DFT results

compound, space group, system, theory, remark, result, experiment
Sn8PbGe, P4/m, -, HSEsol, -, computed Eg 0.00 eV, -
CaIn3, Fm-3m, -, r2SCAN, -, computed Eg 0.00 eV, -
Ba2AuAs, R-3m, -, PET-OMat-S (machine-learned potential), without LO-TO splitting, highest-frequency Γ mode without LO–TO splitting 125 cm^-1, -
HfSnS4, P3m1, -0.75% biaxial strain in the (0001) plane, PBEsol on HSE06 bands + spin-orbit coupling, -, "one-third of the trace of the electron mobility tensor at room temperature 27.33 cm² V⁻¹ s⁻¹; electron mobility μn (avg. in strained plane, T = 300 K) 39.87 cm² V⁻¹ s⁻¹; 300 K electron mobility, perpendicular to the plane of strain 2.260 cm² V⁻¹ s⁻¹; μp at room temperature (isotropic average) 44.93 cm² V⁻¹ s⁻¹; average μh in the strain plane at room temperature 66.74 cm² V⁻¹ s⁻¹", -
Pb6SSe5, C2/m, +1% biaxial strain in the (100) plane, PBEsol, doubtful: the gap is so narrow that the bands may be crossed or inverted, computed Eg 0.08 eV, -
SrMg2Cu2, I4/mmm, -, PBEsol, -, bulk modulus B 47 GPa, -
Y3Cu2PdIn3, P-62m, -, HISS, -, Debye temperature derived from elastic moduli 280.9 K, -
Zn2SeTe, I-42d, -, PBEsol+D3, -, heat of formation -0.49 eV per atom, -
RbMgCuSe2, Cmme, -, r2SCAN+SOC, -, volume 27.2 Å3/atom, -
Nb3V2Ge, Cmmm, -, LDA, -, mean density of states in a window of roughly ±0.4 eV centred on EF 1.056 states/eV per atom, -
In2Ga3SbAs4, R3m, -, HSE06, -, volume 26.4 Å3/atom, -
Y2AlInO6, Cm, -, PBEsol, -, "speed of sound (shear waves, polycrystal) 3.696 km s⁻¹; Debye temperature derived from elastic moduli 527.6 K", -
Rb2CuF5, P4/mmm, -, r2SCAN+rVV10, not the ground state, largest local spin magnetic moment μ_spin 1.203 Bohr magnetons, -
La2AuGe, Amm2, -, r2SCAN, -, volume 27.9 Å3/atom, -
Rb2AuCuSe2, C2/m, -, SevenNet-0 (machine-learned potential), -, frequency of the lowest Γ-point optical mode (negative values denote imaginary frequencies) 29.76 cm^-1, -
Hg7Se6Te, R3m, under 2 GPa pressure, PBEsol, -, frequency of the lowest Γ-point optical mode (negative values denote imaginary frequencies) 11.67 cm^-1, -
Hf5Cd, P4/mmm, -, r2SCAN, -, mean density of states in a window of roughly ±0.2 eV centred on EF 1.077 states/eV per atom, -
In2Ga4PAs5, Pmm2, -2.4% uniaxial strain along [001], PBEsol, -, frequency of the lowest Γ-point optical mode (negative values denote imaginary frequencies) 48.01 cm^-1, -
Zr3S2Se4, R3, -, vdW-DF-C09, -, electron band mass 0.54 m0, -
Mg2ZrPd, P4/mmm, -, r2SCAN, -, heat of formation -0.30 eV per atom, -
Zn3NCl2I, Pm, -, PBEsol+D3(BJ), -, direction-averaged hole mass mh (harmonic mean) 0.452 m0, -
Y2AlSi2, Immm, -, HISS, -, volume 20.1 Å3/atom, volume 20.17 Å³/atom (diffraction)
Ag2CdSnSSe3, Cm, -, r2SCAN, doubtful: the gap is so narrow that the bands may be inverted, electron band mass 0.06 m0, -
Ga3Al2P2Sb3, R3m, -, PBEsol, -, "elastic tensor component C33 126.1 GPa; elastic tensor component C44 30.86 GPa; Hill-averaged Poisson ratio 0.265; empirical Vickers hardness estimate 5.180 GPa; polycrystalline longitudinal elastic wave velocity vl 4.857 km s⁻¹; speed of sound (shear waves, polycrystal) 2.746 km s⁻¹", -
ScZrSnN, P-6m2, -, r2SCAN, -, D_calc 6.551 g/cm3; average nearest-neighbor distance 2.451 angstrom; length of lattice vector a 3.287 angstrom; lattice parameter c 14.57 angstrom; average of the 3 shortest interatomic distances from the Zr site 2.317 angstrom, -
LaCu2Zn2, I4/mmm, (110) in-plane biaxial strain of +2%, PET-OMAD-S (machine-learned potential), -, frequency of the lowest Γ-point optical mode (negative values denote imaginary frequencies) 87.24 cm^-1, -
Ca2CuZnO4, P4/mmm, -, vdW-DF-cx, -, mean density of states in a window of roughly ±0.2 eV centred on EF 0.086 states/eV per atom, -
Cs3K3TeS2Se3, R3, -, HSE06, -, heat of formation -1.03 eV per atom, -
LaNi2Ge, R-3m, -, HISS, -, Fermi velocity averaged over the Fermi surface 5.721 10⁵ m/s, -
stannite Cu2ZnGeTe4, -, uniaxial strain ∥ [100]: -1.5%, r2SCAN, -, computed Eg 0.00 eV, -
Pb3GeSi6, R3m, at the lattice parameters of Sn3GeSi6, r2SCAN, -, average nearest-neighbor distance 2.435 angstrom; average of the 4 shortest interatomic distances from the Pb site 2.593 angstrom, -
Mg4Pt3AuGa2, C2, "+3% biaxial strain in (001), no Poisson relaxation", HSE12s, -, mean density of states in a window of roughly ±0.2 eV centred on EF 0.271 states/eV per atom; strain energy per atom 22.29 meV per atom; direction-averaged in-plane stress σip (positive for tension) 6.214 GPa, -